Computed values

1. HfNi3Cu2 (R3m): DFT (r2SCAN) volume 12.4 Å³ per atom
2. tetragonal MoO2 (No. 141): r2SCAN+U net moment 0.67 μB per atom
3. tetragonal Pt4KSi4 (310) (No. 97): DFT (r2SCAN) work function 3.98 eV
4. tetragonal Ti2PbBaO6 (No. 107), substitutional N on the O site: the study of a defect (r2SCAN, against HSE06's band edges) defect's formation energy in mid-gap, under the growth that favours it 2.98 eV
5. triclinic W4V2O17 (No. 1): DFT (r2SCAN) computed least direct gap 2.45 eV
6. BaPb9W10O40 (I-4): DD-r2SCANH with spin-orbit coupling computed band gap 5.08 eV
7. rhombohedral LaTlS2 (No. 166): an optimally tuned hybrid with spin-orbit coupling computed band gap 2.90 eV
8. tetragonal CdMg2F6 (No. 136): DFT-PBEsol volume 12.3 Å³ per atom
9. tetragonal NbTi4C4 (No. 87): DFT (r2SCAN) net moment 0.00 μB per atom
10. trigonal Bi2AgTe4 (No. 164): r2SCAN+rVV10 volume 32.6 Å³ per atom
11. Ba7Cu8IrSi16O48 (P1): hybrid DFT (HSE06) (remark: the magnetic order is undecided) largest atomic moment 0.74 μB, magnetisation 0.01 T, lead of parallel spins over the best other order -1 meV per magnetic atom
12. ThMo6Se3S5 (R3): r2SCAN+rVV10 energy of formation -1.02 eV per atom
13. rhombohedral Ta2TiB6 (No. 166): DFT (r2SCAN) volume 9.3 Å³ per atom
14. cubic OsTeS (No. 198): r2SCANh computed band gap 0.93 eV
15. cubic NbRaO3 (310) (No. 221): r2SCAN+rVV10 surface energy 1.58 J/m²
16. triclinic HfCu2I6 (No. 1): r2SCAN+D4 net moment 0.00 μB per atom
17. GdIn15Te8Se16 (Cm): r2SCAN+rVV10 energy of formation -0.63 eV per atom
18. AgGa6Br6Cl5 (P1): DD-RSH-CAM with spin-orbit coupling computed excess of the least direct gap over the band gap by DD-RSH-CAM 0.00 eV
19. cubic RuSn7Zr24O64 (No. 215): hybrid DFT (HSE06) computed band gap 3.72 eV
20. tetragonal Tl2Nb5Te2 (001) (No. 123): r2SCAN+rVV10 surface energy 0.31 J/m²
21. AlB2-type HfB2: DFT (r2SCAN) energy of formation -1.09 eV per atom [experiment: formation enthalpy = -319.6 kJ/mol (298 K, vapour pressure)]
22. monoclinic SnPbK2Cl6 (012) (No. 14): r2SCAN+rVV10 surface energy 0.25 J/m²
23. Cs2Ba25Ti2O28 (P4mm): hybrid DFT (HSE06) computed band gap 0.00 eV
24. AlB2-type VB2 (No. 191): DFT (r2SCAN) energy of formation -0.78 eV per atom [experiment: formation enthalpy = -203.67 kJ/mol (298 K)]